[HSE06+D3(BJ)] (0 1 0) LiAsSe2 surface in Cc, monoclinic, 10.8 Å thick film: calculated band gap = 1.43 eV; vs expt.: bulk LiAsSe2 (Cc): band gap 1.11 eV (powder)
[DFT-PBE] (0 1 0) Ta2NbC3 surface in Immm, orthorhombic, 4.4 Å thick film (remark: doubtful): density of states within about 0.2 eV of the Fermi level = 0.337 states/eV per atom